Q: What does DFT-r2SCAN give for Ruddlesden–Popper Sr3V2O7 (I4/mmm) (at 4.5 GPa)?
A: The volume is 12.1 Å³ per atom.

Task: estimate the SCAN result for cubic Be3HgS4 (P-43m, no. 215) (using the Be3HgSe4 cell parameters).
Answer: hole mass (harmonic mean over directions) 0.485 m_e

Q: What does DFT-PBEsol give for orthorhombic Ti2Co2SiGe (Pmc2_1, no. 26) (ordered, space group Pmc21, 67% unlike pairs)?
A: The density of states within about 0.4 eV of the Fermi level is 0.768 states/eV per atom and the energy relative to the Pmc21 order with 25% unlike pairs is -0.685 meV/atom.

Task: estimate the DFT (LDA) result for orthorhombic MoRh2Pt (Pmm2, no. 25).
Answer: density of states within about 0.2 eV of the Fermi level 1.016 states/eV per atom and mean Fermi velocity 3.602 10⁵ m/s

Q: What does rMS-RPBEl give for trigonal IrGe4 (P3_121, no. 152) (+2% [11-20] uniaxial strain)?
A: The density of states within about 0.4 eV of the Fermi level is 0.229 states/eV per atom.

Task: estimate the DFT-PBEsol result for tetragonal Mn4CrSi3 (I4/mcm, no. 140).
Answer: energy of formation -0.44 eV per atom

Task: estimate the rVV10 result for C28H22O2S4 (P21/c).
Answer: volume 10.5 Å³ per atom
Experimentally, it has a volume of 10.96 Å³/atom (173 K, diffraction).

Task: estimate the mBJ result for θ-Al2O3.
Answer: calculated band gap 6.62 eV
In the lab, it shows a band gap of 7.4 eV (θ).